How well do first-principles methods describe Ca(N3)2·2H2O (P21/c)?

Volume. Calculations give 9.82 Å³/atom with r2SCAN+rVV10. Measurements give 10.31 Å³/atom (diffraction).